Calculated properties

With MACE-MPA-0 (machine-learned potential), we obtain for Ni2PtSc3 in P4/mmm, no. 123 an arithmetic mean of the Voigt and Reuss shear moduli of 44.00 GPa, a Young's modulus E in the Hill approximation of 117.1 GPa, an elastic stiffness constant C11 of 169.4 GPa, an elastic stiffness constant C12 of 83.78 GPa, an elastic stiffness constant C13 of 87.91 GPa and an elastic stiffness constant C33 of 179.8 GPa. Calculations on wurtzite AlAs in P63mc, no. 186 with LDA yield a V/N of 22.4 Å³/atom. In the lab, AlAs (F-43m) shows a volume of 22.67 Å³/atom (diffraction). With vdW-DF3-opt2, we obtain for BP in R-3m, no. 166 a computed minimum direct energy gap of 2.459 eV. When BP (F-43m) is measured, the smallest direct gap is 4.25 eV (film, photo- and electroreflectance). Calculations on KGeP in P63mc with r²SCAN yield an electron effective mass m* of 0.31 m_0. With PET-OMat-S (machine-learned potential), we obtain for PdLaSi in I41md, no. 109 a wavenumber of the lowest-lying optical phonon at the Brillouin zone centre (negative if imaginary) of 67.50 cm-1. With rev-vdW-DF2, we obtain for InTl4Br3I2 in C2/m, no. 12 an E_f of -0.94 eV/atom. Calculations on PdAuAg in I4mm with r²SCAN yield a unit-cell parameter a of 2.859 Å, a unit-cell parameter c of 12.09 Å, a calculated density of 13.82 g cm⁻³ and a mean nearest-neighbour (NN) spacing of 2.826 Å. With GGA-PBEsol, we obtain for MoAs2 in C2/m, no. 12 a Debye temperature Θ_D from the average sound velocity of 442.2 K. With GGA-PBEsol, we obtain for TaTiGe2 in Pmmm, no. 47 a near-Fermi-level density of states (DOS, window half-width ≈ 0.2 eV) of 0.706 states/eV per atom and an average Fermi velocity of 3.948 10⁵ m/s. Calculations on NbSbP2O10 in P4mm, no. 99 ((001) plane strained biaxially by +1.6%) with PET-MAD-S 1.6 (machine-learned potential) yield a V/N of 12.0 Å³/atom. With GGA-PBEsol, we obtain for Mg2Cd2HgTe5 in R3m a Debye temperature Θ_D from the average sound velocity of 159.6 K. With r²SCAN, we obtain for Al2Cu2PdPtTi2 in P-4m2, no. 115 a room-temperature resistivity of 78.7 micro-ohm cm. Calculations on Al2GaPSb2 in P3m1, no. 156 with PET-OMAD-S (machine-learned potential) (remark: without LO-TO splitting) yield a highest-frequency Γ mode without LO–TO splitting of 410 cm-1. Calculations on IBr in P21/c with PBEsol+D3 (remark: without LO-TO splitting) yield a highest-frequency Γ mode without LO–TO splitting of 208 cm-1. Calculations on MoZnN2 in P63mc, no. 186 with PET-MAD-S 1.6 (machine-learned potential) yield a wavenumber of the lowest-lying optical phonon at the Brillouin zone centre (negative if imaginary) of 56.71 cm-1. With rVV10, we obtain for In4SnSe7 in P-3m1, no. 164 a V/N of 26.8 Å³/atom. With TM, we obtain for Zn2AgCuTi8 in I4/mmm, no. 139 (remark: doubtful: it includes the strain energy of another functional's geometry) a ΔH_mix relative to Ti4AgZn (P4/mmm) and Ti4CuZn (P4/mmm) of 13.14 meV/atom. With SOGGA11, we obtain for ZrSiC2 in P3m1 (at 5 GPa) (remark: without LO-TO splitting) a highest-frequency Γ mode without LO–TO splitting of 802 cm-1. With optB86b-vdW, we obtain for SnZn2In3 in P4/mmm, no. 123 (remark: doubtful: it includes the strain energy of another functional's geometry) an E_f of 0.08 eV/atom. Calculations on hcp Al (uniaxial [0001] strain of +1.6%, laterally clamped) with vdW-DF3-opt1 yield a wavenumber of the lowest-lying optical phonon at the Brillouin zone centre (negative if imaginary) of 124.0 cm-1. Calculations on AlNiRuTi in F-43m, no. 216 with PET-OMat-S (machine-learned potential) yield an arithmetic mean of the Voigt and Reuss shear moduli of 53.17 GPa, a Young's modulus E in the Hill approximation of 145.6 GPa, an elastic stiffness constant C11 of 211.7 GPa, an elastic stiffness constant C12 of 172.4 GPa, an elastic stiffness constant C44 of 100.8 GPa and a Hill-averaged Poisson ratio of 0.369. Calculations on SnBr2I2 in C2/c, no. 15 with HSE06+D3(BJ) yield a computed minimum direct energy gap of 3.082 eV, an arithmetic mean of the Voigt and Reuss shear moduli of 5.41 GPa, a Young's modulus E in the Hill approximation of 13.42 GPa and a Hill-averaged Poisson ratio of 0.240. Calculations on Ag2CO3 in P21/m, no. 11 (at p = 7.5 GPa) with GGA-PBEsol yield a V/N of 11.1 Å³/atom. As measured, Ag2CO3 (P21/m) at ambient pressure has a volume of 12.57 Å³/atom (diffraction). Calculations on SnAu2SSe2 in Cmc21, no. 36 with LDA yield an electron effective mass m* of 0.41 m_0. Calculations on ordered KLiSe0.5Te0.5 in P4mm, no. 99 (uniaxial [110] strain of +2.4%, laterally clamped) with PET-OMat-S (machine-learned potential) yield a ΔE vs. the undeformed cell of 2.060 meV/atom and a σ (uniaxial, tension positive) of 0.964 GPa. With GGA-PBEsol, we obtain for WCuSe4 in P2/c, no. 13 (remark: doubtful) a β (conventional cell) of 92.58 degrees. Calculations on TlMgAs in P4/nmm, no. 129 (in the unit cell of MgTlSb) with r²SCAN yield a mean nearest-neighbour (NN) spacing of 3.006 Å and an average distance from the As site to its 9 nearest neighbors of 3.266 Å. With r²SCAN, we obtain for Mg2AuSn in P4/mmm an E_f of -0.35 eV/atom. Calculations on Bi3Ni4In4Sb in P-43m, no. 215 with GGA-PBEsol yield a near-Fermi-level density of states (DOS, window half-width ≈ 0.4 eV) of 0.455 states/eV per atom, an arithmetic mean of the Voigt and Reuss shear moduli of 27.37 GPa, a Young's modulus E in the Hill approximation of 74.23 GPa, a highest Γ-point phonon frequency of the simulation cell of 170.4 cm-1, a ΔH_mix relative to InNiSb (F-43m) and InNiBi (F-43m) of -0.506 meV/atom and a Hill-averaged Poisson ratio of 0.356. Calculations on Al4Ir6VTa in I4/mmm, no. 139 with r²SCAN yield a V/N of 13.9 Å³/atom. Calculations on ordered Mg0.5Cd0.5O in R3m, no. 160 ((0001) plane strained biaxially by +3.6%, remaining dimensions unchanged) with LDA yield a computed minimum direct energy gap of 0.682 eV. Calculations on AlGaScN3 in Imm2, no. 44 ((001) plane strained biaxially by -2%) with HSE yield a computed band gap E_g of 2.75 eV.